Simulation summary

With HSE06@PBE, we obtain for a 2D slab of PdTe2 (isotropic in-plane strain of +1%) an electron affinity χ of 3.87 eV.
With mBJ, we obtain for AlPb2NbO6 (Pmm2) a harmonic average of the effective mass of holes over crystal directions of 0.585 m_e.
With LDA, we obtain for PtPdSi2 (Pmn2_1) a density of states within about 0.2 eV of the Fermi energy of 0.244 states/eV per atom.
With PBE, we obtain for fluorite-type PtIn2 a density of states within about 0.2 eV of the Fermi energy of 0.397 states/eV per atom and a mean carrier speed at the Fermi energy of 10.94 10⁵ m/s.
With LDA, we obtain for Ti2N2ClBr (Pmm2) a VRH shear modulus G of 43.75 GPa, a Hill Young's modulus EH of 106.9 GPa and a Poisson's ratio (Hill) of 0.221.
With SevenNet-l3i5 (machine-learned potential), we obtain for Au3P (P-3m1) an elastic stiffness c11 of 116.4 GPa, an elastic stiffness c12 of 163.0 GPa, an elastic stiffness c13 of 90.17 GPa, an elastic stiffness c33 of 80.69 GPa and an elastic stiffness c44 of 4.55 GPa.
With LDA (VWN), we obtain for HfPb (Pm-3m) a computed bandgap of 0.00 eV.
Calculations on anatase TiO2 (I4_1/amd) (under uniaxial strain of -2% in the [110] direction) with PET-OMat-S+D3(BJ) (machine-learned potential) (remark: without LO-TO splitting) yield a highest-frequency Γ mode without LO–TO splitting of 638 1/cm. Experiment gives unstrained TiO2 (anatase, I41/amd) a highest zone-centre phonon of 639 cm⁻¹ (powder, Raman).
With r2SCAN, we obtain for Al (Im-3m) a density of states within about 0.2 eV of the Fermi energy of 0.385 states/eV per atom and a mean carrier speed at the Fermi energy of 16.79 10⁵ m/s.
With MACE-MPA-0 (machine-learned potential), we obtain for Sr2TiPbO6 (P4/mmm) an elastic stiffness c44 of 60.86 GPa.
With SCAN, we obtain for bismuthinite (Bi2S3) a CBM effective mass of 0.34 m_e. Experimentally, it has an electron mass of 0.76 m_e (polycrystal, 3.4e+19 carriers per cm³, 295 K).
Calculations on Ga3P2As (I-4m2) (fixed In3P2As cell) with PBEsol (remark: doubtful) yield an elastic stiffness c44 of 35.32 GPa, a Poisson's ratio (Hill) of -0.010, a longitudinal sound velocity vl (polycrystalline) of 4.204 km/s, a polycrystalline shear wave velocity of 2.988 km/s and a Debye temperature from elastic wave velocities of 324.1 K.
Calculations on ErNbO4 (I-4m2) with r2SCAN (remark: doubtful: the average over energy may be far from the value at the Fermi level itself, and can even change the other way) yield a density of states within about 0.2 eV of the Fermi energy of 0.922 states/eV per atom.
Calculations on Al2NP (P3m1) with HSE06 yield a computed bandgap of 0.18 eV.
With PBE+D3(BJ), we obtain for Hf3S2Se3Te (P3m1) ((0001)-plane biaxial strain: +1.2%) an average volume per atom of 24.4 Å³ per atom.
Calculations on KLaSn2O6 (Amm2) (+2% biaxial strain in the (010) plane, other dimensions held) with HSE06@PBE yield a computed bandgap of 2.23 eV.